{"compound": "ordered AlP0.6Sb0.4", "space_group": "R3m", "method": "mBEEF", "ΔH_f [eV per atom]": -0.49}
{"compound": "RuMoVTi", "space_group": "F-43m", "method": "optB88-vdW", "ΔH_f [eV per atom]": -0.36}
{"compound": "Al7GaN4P4", "space_group": "R3m", "method": "r2SCAN+D3(BJ)-ATM", "remark": "doubtful: it includes the strain energy of another functional's geometry", "ΔH_f [eV per atom]": -0.77}
{"compound": "MnCd3Se4", "space_group": "R3m", "method": "PET-OMat-S (machine-learned potential)", "remark": "not the ground state", "ΔH_f [eV per atom]": -0.57}
{"compound": "GaNiPt", "space_group": "P63/mmc", "method": "DFT-PBEsol", "ΔH_f [eV per atom]": -0.49}
{"compound": "TaBaN3", "space_group": "Cmcm", "method": "LAK", "remark": "doubtful: it includes the strain energy of another functional's geometry", "ΔH_f [eV per atom]": -0.99}
{"compound": "Au3Si", "space_group": "I4/mcm", "method": "RPA@r2SCAN", "remark": "doubtful: it includes the strain energy of another functional's geometry", "ΔH_f [eV per atom]": 0.21}
{"compound": "Zn2Rb2H4ClF", "space_group": "I4/mmm", "method": "DFT (LDA)", "ΔH_f [eV per atom]": -0.76}
{"compound": "MgPt3", "space_group": "Cmmm", "method": "r2SCAN+SOC", "ΔH_f [eV per atom]": -0.54, "experimental value": "MgPt3 (Pm-3m): formation enthalpy = -178 kJ/mol (at 298 K, by solution calorimetry)"}
{"compound": "GaAs", "space_group": "P63/mmc", "method": "DFT-PBEsol", "ΔH_f [eV per atom]": -0.02, "experimental value": "GaAs (cubic, F-43m): formation enthalpy = -72 kJ/mol"}
{"compound": "Zr4C2TeSe", "space_group": "P-6m2", "method": "TPSS", "ΔH_f [eV per atom]": -1.21}
{"compound": "Pt2Cs4S2TeSe", "space_group": "Cm", "method": "PET-OMAD-S (machine-learned potential)", "ΔH_f [eV per atom]": -0.90}
{"compound": "IrZr", "space_group": "Cmcm", "method": "DFT-HSE06", "ΔH_f [eV per atom]": -0.95}
{"compound": "Ca2Cu3", "space_group": "P-3m1", "method": "DFT-PBEsol", "ΔH_f [eV per atom]": -0.06}
{"compound": "PtNiO3", "space_group": "R-3", "method": "DFT-PBEsol", "ΔH_f [eV per atom]": -0.64}
{"compound": "PtSnHf2S8", "space_group": "P3m1", "method": "r2SCAN+rVV10", "ΔH_f [eV per atom]": -1.22}